First-principles data

DFT (r2SCAN) run on CuCrSe2 (R3m), at 15 GPa finished: relative volume change = -12.60 %
optB88-vdW run on barium zirconium selenide (Ba6ZrSe8) (Fm-3m) finished: conduction-band effective mass = 0.63 mₑ
DFT (PBEsol) run on potassium platinum sulfide (K2PtS2) (Immm), under biaxial strain of +3% in the (010) plane, other dimensions fixed finished: strain energy = 14.26 meV atom⁻¹, avg. in-plane stress (+ = tension) = 3.043 GPa
hybrid DFT (HSE06) run on PbCs2Cl2At2 (I4/mmm), at 1.5 GPa finished: calculated lowest direct band-gap energy E_dir = 2.904 eV
DFT (PBEsol) run on ordered ZnS0.25Se0.75 (P-43m) (remark: without LO-TO splitting) finished: highest optical phonon frequency at Γ = 287 cm⁻¹
WC run on SnGeSe4 (C2) finished: average volume per atom = 29 A^3/atom
B3LYP run on Ca2NI (P63/mmc), (10-10) in-plane biaxial strain of +1% finished: calculated electronic band gap = 3.9 eV
DFT (r2SCAN) run on lithium borocarbide (P-6m2) finished: average volume per atom = 8 A^3/atom
DFT (PBEsol) run on intermetallic TiTa4 (R-3m) (remark: without LO-TO splitting) finished: highest optical phonon frequency at Γ = 192 cm⁻¹
BLYP run on ordered Ga0.5Al0.5N (P3m1) finished: calculated electronic band gap = 3.0 eV
DFT (r2SCAN) run on intermetallic La2ZnGa (P4/mmm) finished: crystallographic density Dx = 6.413 g/cm3, mean nearest-neighbor separation = 3.254 Å, unit-cell parameter a = 3.743 Å, cell length c = 7.630 Å, average Zn-site bond length (8 nearest neighbors) = 3.280 Å
WC run on intermetallic AuIn (I41/amd) finished: near-Fermi-level density of states (DOS, window half-width ≈ 0.2 eV) = 0.404 states/eV per atom
hybrid DFT (HSE06) run on barium strontium bismuth oxide (BaSr3Bi2O) (Immm) finished: mean nearest-neighbor distance dNN(Sr) = 2.860 Å
N12 run on TaGeP (P4/nmm) finished: calculated electronic band gap = 0.0 eV
DFT (PBEsol) run on Cd2Li2K2Se3S (C2) (remark: without LO-TO splitting) finished: highest optical phonon frequency at Γ = 351 cm⁻¹
DFT (r2SCAN) run on Fe2CuAl3 (P4/mmm), +0.75% uniaxial strain along [110] finished: calculated electronic band gap = 0.0 eV
vdW-DF2 run on Mg5NbO6 (C2/m) (remark: doubtful: a missing or small moment may come from starting with too little spin, or none) finished: calculated electronic band gap = 0.0 eV
hybrid DFT (HSE06) run on ordered Nb0.5Ta0.5Al3 (C2/m) finished: near-Fermi-level density of states (DOS, window half-width ≈ 0.2 eV) = 0.088 states/eV per atom
r2SCAN+SOC run on Pb4HgS3Se2 (I4mm) finished: average volume per atom = 27 A^3/atom
PET-OMAD-S+D3(BJ) (machine-learned potential) run on HgAgPSe4 (Pc) finished: average volume per atom = 23 A^3/atom
r2SCAN+D3(BJ) run on gray elemental selenium, at 4 GPa (remark: doubtful: two programs disagree under rev-vdW-DF2) finished: mean nearest-neighbor separation = 2.407 Å, shortest Se–neighbor distance in the first coordination shell = 2.407 Å, longest center-to-vertex distance in the Se coordination polyhedron = 2.407 Å
BEEF-vdW run on sodium gold oxide (Na3AuO) (Pm-3m), (001) in-plane biaxial strain of +2% finished: strain energy = 2.843 meV atom⁻¹, avg. in-plane stress (+ = tension) = 1.221 GPa
GAM run on intermetallic CaCu2Au3 (P6/mmm) finished: near-Fermi-level density of states (DOS, window half-width ≈ 0.2 eV) = 0.386 states/eV per atom
HISS run on WMoSc2Mg2O8 (C2/m) (remark: not the ground state) finished: average volume per atom = 12 A^3/atom
PBEsol+D4 run on Al2NP (P-4m2) finished: calculated electronic band gap = 1.3 eV
DFT (PBEsol) run on δ-AuSn (P63/mmc) finished: formation energy per atom = -0.2 eV atom⁻¹; vs experiment: formation enthalpy -30.5 kJ/mol (at 273 K, by metal solution calorimetry)
DFT (PBEsol) run on Hg6S3Se2Te (P31m) finished: elastic constant C44 = 11.73 GPa, Poisson's ratio (Voigt–Reuss–Hill average) = 0.377, polycrystalline P-wave velocity = 3.008 km/s, vt (polycrystal) = 1.336 km/s, Debye temperature from elastic constants = 147.9 K
PET-MAD-S 1.6 (machine-learned potential) run on intermetallic Pt4NbV3 (I4/mmm) (remark: without LO-TO splitting) finished: highest optical phonon frequency at Γ = 283 cm⁻¹
DFT (LDA) run on Nb2CP2 (C2/m) finished: formation energy per atom = -0.6 eV atom⁻¹
hybrid DFT (HSE06) run on indium aluminum gallium selenide (In2AlGaSe6) (P1) finished: average volume per atom = 28 A^3/atom
DFT (PBEsol) run on magnesium titanium tin oxide (Mg2TiSnO6) (R3) finished: total (electronic + ionic) dielectric constant = 15
rMS-RPBEl run on intermetallic ScAgCuAl (F-43m) finished: calculated electronic band gap = 0.0 eV